First-principles data

According to GFN1-xTB (tight binding), rock-salt AgCl has a polycrystalline shear modulus in the Voigt-Reuss-Hill approximation of 8.88 GPa, a VRH Young's modulus of 25.44 GPa, a c11 of 105.2 GPa, a c12 of 42.25 GPa and a c44 of 2.36 GPa. Experimentally, it has a shear modulus of 8.1 GPa (rock salt, 300 K, Hill average of single-crystal constants, ultrasonic pulse), a Young's modulus of 19.98 GPa (face centered cubic), a C11 of 60 GPa (NaCl structure), a C12 of 37.65 GPa (single crystal, 230 K) and a C44 of 6.16 GPa (rock-salt, single crystal, 300 K).

At the MACE-MPA-0 (machine-learned potential) level, Mn₂PI (space group Cm, No. 8) (remark: doubtful) shows a polycrystalline shear modulus in the Voigt-Reuss-Hill approximation of 15.17 GPa, a VRH Young's modulus of 39.62 GPa, a maximum zone-centre phonon frequency ω_max of the modelled cell of 320.3 1/cm, a Poisson's ratio νH in the Hill approximation of 0.306, a speed of sound (longitudinal, polycrystalline) of 3.188 km/s and a polycrystalline transverse sound velocity of 1.685 km/s.

According to PET-MAD-S 1.6 (machine-learned potential), AuGaTe2 (space group C2/m) (remark: doubtful: it relaxed to a cell whose proportions differ from the given one's by over 8%) has a polycrystalline shear modulus in the Voigt-Reuss-Hill approximation of 15.54 GPa, a VRH Young's modulus of 41.36 GPa, a Poisson's ratio νH in the Hill approximation of 0.331, a speed of sound (longitudinal, polycrystalline) of 2.712 km/s, a polycrystalline transverse sound velocity of 1.363 km/s and a Debye temperature from elastic constants of 153.8 K.

According to EAM (force field), W₁₂Pt₂AgAl (space group P2/m, No. 10) has a polycrystalline shear modulus in the Voigt-Reuss-Hill approximation of 129.6 GPa, a VRH Young's modulus of 338.8 GPa, a Poisson's ratio νH in the Hill approximation of 0.307, a speed of sound (longitudinal, polycrystalline) of 5.245 km/s, a polycrystalline transverse sound velocity of 2.765 km/s and a Debye temperature from elastic constants of 359.9 K.

At the PET-OMAD-S (machine-learned potential) level, hcp Ag (space group P63/mmc) shows a polycrystalline shear modulus in the Voigt-Reuss-Hill approximation of 40.89 GPa, a VRH Young's modulus of 109.6 GPa, a c11 of 174.0 GPa, a c12 of 89.49 GPa, a c13 of 80.68 GPa and a c33 of 183.3 GPa. In experiments on Ag (Fm-3m), the shear modulus is 30.3 GPa (293 K, isotropic aggregate) and the Young's modulus is 83 GPa (polycrystal, annealed, commercial purity).

At the MACE-MPA-0 (machine-learned potential) level, ordered Ge₀.₅Sn₀.₅Se₂ (space group Imma, No. 74) shows a polycrystalline shear modulus in the Voigt-Reuss-Hill approximation of 16.11 GPa, a VRH Young's modulus of 41.56 GPa, a Poisson's ratio νH in the Hill approximation of 0.289, a speed of sound (longitudinal, polycrystalline) of 3.166 km/s, a polycrystalline transverse sound velocity of 1.723 km/s and a Debye temperature from elastic constants of 193.5 K.

At the PET-OMAD-S (machine-learned potential) level, MoSn₂ (space group P6₂22, No. 180) shows a polycrystalline shear modulus in the Voigt-Reuss-Hill approximation of 69.88 GPa, a VRH Young's modulus of 178.5 GPa, a c11 of 225.7 GPa, a c12 of 70.98 GPa, a c13 of 90.25 GPa and a c33 of 252.0 GPa.

According to MACE-MPA-0 (machine-learned potential), La₂MnN₂Cl₂ (space group I4/mmm, No. 139) (remark: doubtful: it relaxed to a cell whose proportions differ from the given one's by over 8%) has a polycrystalline shear modulus in the Voigt-Reuss-Hill approximation of 26.77 GPa, a VRH Young's modulus of 65.23 GPa, a c11 of 163.0 GPa, a c12 of 63.89 GPa, a c13 of 21.66 GPa and a c33 of 15.75 GPa.

At the PET-OMat-S (machine-learned potential) level, Sr₃CdFe₂O₆ (space group C2/m, No. 12) shows a polycrystalline shear modulus in the Voigt-Reuss-Hill approximation of 46.89 GPa, a VRH Young's modulus of 119.2 GPa, a Poisson's ratio νH in the Hill approximation of 0.271, a speed of sound (longitudinal, polycrystalline) of 5.254 km/s, a polycrystalline transverse sound velocity of 2.943 km/s and a Debye temperature from elastic constants of 396.3 K.

At the PET-MAD-S 1.6 (machine-learned potential) level, Ti₃HfCAs₃ (space group R3m, No. 160) shows a polycrystalline shear modulus in the Voigt-Reuss-Hill approximation of 77.82 GPa, a VRH Young's modulus of 198.1 GPa, a c11 of 243.0 GPa, a c12 of 84.00 GPa, a c13 of 112.3 GPa and a c33 of 203.5 GPa.

According to MACE-MPA-0 (machine-learned potential), Ba₂CaSn₃O₉ (space group P4/mmm, No. 123) has a polycrystalline shear modulus in the Voigt-Reuss-Hill approximation of 80.83 GPa, a VRH Young's modulus of 203.2 GPa, a c11 of 257.8 GPa, a c12 of 84.32 GPa, a c13 of 76.99 GPa and a c33 of 260.2 GPa.

At the MACE-MPA-0 (machine-learned potential) level, TmLi₂In (space group Fm3̄m, No. 225) shows a polycrystalline shear modulus in the Voigt-Reuss-Hill approximation of 30.97 GPa, a VRH Young's modulus of 77.35 GPa, a c11 of 72.71 GPa, a c12 of 40.65 GPa, a c44 of 48.03 GPa and a Poisson's ratio νH in the Hill approximation of 0.249.

At the PET-OMat-S (machine-learned potential) level, SnZnSe₂ (space group R3̄m, No. 166) shows a polycrystalline shear modulus in the Voigt-Reuss-Hill approximation of 16.07 GPa, a VRH Young's modulus of 43.97 GPa, a c11 of 75.30 GPa, a c12 of 48.02 GPa, a c13 of 42.35 GPa and a c33 of 85.06 GPa.

At the PET-OMat-S (machine-learned potential) level, B2 PdCu (space group Pm-3m) shows a polycrystalline shear modulus in the Voigt-Reuss-Hill approximation of 44.30 GPa, a VRH Young's modulus of 121.0 GPa, a c11 of 168.8 GPa, a c12 of 141.5 GPa, a c44 of 92.00 GPa and a Poisson's ratio νH in the Hill approximation of 0.366.

At the MACE-MPA-0 (machine-learned potential) level, Cr₃Nb₃Si₂ (space group R32, No. 155) shows a polycrystalline shear modulus in the Voigt-Reuss-Hill approximation of 99.01 GPa, a VRH Young's modulus of 256.5 GPa, a c11 of 334.1 GPa, a c12 of 148.4 GPa, a c13 of 149.8 GPa and a c33 of 318.1 GPa.

According to GFN1-xTB (tight binding), ordered GaSb₀.₂₅As₀.₇₅ (space group P4̄3m, No. 215) has a polycrystalline shear modulus in the Voigt-Reuss-Hill approximation of 25.20 GPa, a VRH Young's modulus of 65.89 GPa, a c11 of 81.35 GPa, a c12 of 44.74 GPa, a c44 of 31.22 GPa and a Poisson's ratio νH in the Hill approximation of 0.307.

According to r²SCAN, rock-salt InN has a polycrystalline shear modulus in the Voigt-Reuss-Hill approximation of 110.0 GPa, a VRH Young's modulus of 275.9 GPa, a c11 of 294.4 GPa, a c12 of 132.4 GPa and a c44 of 135.1 GPa.

At the SevenNet-l3i5 (machine-learned potential) level, cristobalite-type GeO₂ (space group P4₁2₁2, No. 92) shows a polycrystalline shear modulus in the Voigt-Reuss-Hill approximation of 23.60 GPa, a VRH Young's modulus of 50.25 GPa, a c11 of 45.63 GPa, a c12 of 4.12 GPa, a c13 of 8.70 GPa and a c33 of 38.79 GPa. In the lab, GeO2 (amorphous, glass) shows a Young's modulus of 43.3 GPa. In the lab, GeO2 (tetragonal, P42/mnm) shows a shear modulus of 150 GPa (isotropic average).

At the PET-OMat-S (machine-learned potential) level, Fe2Co3PtNi2 (space group Pmmm) shows a polycrystalline shear modulus in the Voigt-Reuss-Hill approximation of 90.87 GPa, a VRH Young's modulus of 233.3 GPa, a Poisson's ratio νH in the Hill approximation of 0.284, a speed of sound (longitudinal, polycrystalline) of 5.314 km/s, a polycrystalline transverse sound velocity of 2.919 km/s and a Debye temperature from elastic constants of 426.8 K.

At the GGA-PBE level, InS (space group Pnnm, No. 58) shows a polycrystalline shear modulus in the Voigt-Reuss-Hill approximation of 14.78 GPa, a VRH Young's modulus of 34.65 GPa, a Poisson's ratio νH in the Hill approximation of 0.172, a speed of sound (longitudinal, polycrystalline) of 2.827 km/s and a polycrystalline transverse sound velocity of 1.779 km/s.

At the PET-OMAD-S (machine-learned potential) level, Hf₄TaC₅ (space group R3̄m, No. 166) shows a polycrystalline shear modulus in the Voigt-Reuss-Hill approximation of 170.3 GPa, a VRH Young's modulus of 414.8 GPa, a c11 of 462.3 GPa, a c12 of 122.3 GPa, a c13 of 151.8 GPa and a c33 of 427.7 GPa.

At the PET-MAD-S 1.6 (machine-learned potential) level, NbMoCu₃Al₃ (space group Pm, No. 6) shows a polycrystalline shear modulus in the Voigt-Reuss-Hill approximation of 65.44 GPa, a VRH Young's modulus of 169.8 GPa, a Poisson's ratio νH in the Hill approximation of 0.298, a speed of sound (longitudinal, polycrystalline) of 5.806 km/s, a polycrystalline transverse sound velocity of 3.116 km/s and a Debye temperature from elastic constants of 428.0 K.

At the SevenNet-0 (machine-learned potential) level, Al₆P₃AsSb₂ (space group Pm, No. 6) shows a polycrystalline shear modulus in the Voigt-Reuss-Hill approximation of 27.67 GPa, a VRH Young's modulus of 73.22 GPa, a Poisson's ratio νH in the Hill approximation of 0.323, a theoretical Vickers hardness (Hv, empirical model) of 4.178 GPa, a speed of sound (longitudinal, polycrystalline) of 5.631 km/s and a polycrystalline transverse sound velocity of 2.879 km/s.

According to GGA-PBEsol, ordered Ge₀.₂Si₀.₈C (space group I4̄m2, No. 119) (on the lattice of PbSi4C5) has a polycrystalline shear modulus in the Voigt-Reuss-Hill approximation of 159.4 GPa, a VRH Young's modulus of 351.1 GPa, a c11 of 386.9 GPa, a c12 of -9.62 GPa and a c13 of 64.10 GPa.

According to PET-OMat-S (machine-learned potential), SrLaNi2S6 (space group Fm-3m) has a polycrystalline shear modulus in the Voigt-Reuss-Hill approximation of 11.82 GPa, a VRH Young's modulus of 33.86 GPa, a c11 of 126.1 GPa, a c12 of 62.24 GPa, a c44 of 5.16 GPa and a Poisson's ratio νH in the Hill approximation of 0.432.

According to r²SCAN+rVV10, ordered In₀.₅Al₀.₅Sb (space group P4̄m2, No. 115) has a polycrystalline shear modulus in the Voigt-Reuss-Hill approximation of 26.62 GPa, a VRH Young's modulus of 68.17 GPa, a c11 of 92.76 GPa, a c12 of 23.01 GPa and a c13 of 39.69 GPa.

At the PET-OMat-S (machine-learned potential) level, Ta₄VN₅ (space group P6̄m2, No. 187) shows a polycrystalline shear modulus in the Voigt-Reuss-Hill approximation of 212.1 GPa, a VRH Young's modulus of 524.5 GPa, a c11 of 625.0 GPa, a c12 of 178.2 GPa, a c13 of 157.1 GPa and a c33 of 754.7 GPa.

At the GGA-PBEsol level, SnSi7 (space group I-42m) shows a polycrystalline shear modulus in the Voigt-Reuss-Hill approximation of 54.24 GPa, a VRH Young's modulus of 134.1 GPa, a c11 of 139.3 GPa, a c12 of 57.11 GPa and a c13 of 57.55 GPa.

According to MEAM (force field), MnFeNi₆ (space group P4/mmm, No. 123) has a polycrystalline shear modulus in the Voigt-Reuss-Hill approximation of 81.32 GPa, a VRH Young's modulus of 212.3 GPa, a c11 of 256.1 GPa, a c12 of 143.9 GPa, a c13 of 142.6 GPa and a c33 of 262.9 GPa.

According to SevenNet-l3i5 (machine-learned potential), LiPd (space group R3̄m, No. 166) has a polycrystalline shear modulus in the Voigt-Reuss-Hill approximation of 28.80 GPa, a VRH Young's modulus of 77.15 GPa, an energy relative to the P6̄m2 phase of -0.63 meV atom⁻¹, a Poisson's ratio νH in the Hill approximation of 0.339, a speed of sound (longitudinal, polycrystalline) of 4.229 km/s and a polycrystalline transverse sound velocity of 2.086 km/s.

At the RPBE level, cubic perovskite CsPbCl₃ shows a polycrystalline shear modulus in the Voigt-Reuss-Hill approximation of 8.75 GPa, a VRH Young's modulus of 22.69 GPa, a c11 of 40.04 GPa, a c12 of 7.88 GPa and a c44 of 5.68 GPa. Experimentally, CsPbCl3 (Pm-3m) has a shear modulus of 5.67 GPa (cubic perovskite, 323 K, Hill average of single-crystal constants, pulse ultrasonic elastic constants) and a C44 of 5.04 GPa (by ultrasound).

At the PET-OMat-S (machine-learned potential) level, ZrTiN (space group Pmn21) shows a polycrystalline shear modulus in the Voigt-Reuss-Hill approximation of 106.5 GPa, a VRH Young's modulus of 266.5 GPa, a Poisson's ratio νH in the Hill approximation of 0.251, a speed of sound (longitudinal, polycrystalline) of 7.360 km/s, a polycrystalline transverse sound velocity of 4.246 km/s and a Debye temperature from elastic constants of 577.7 K.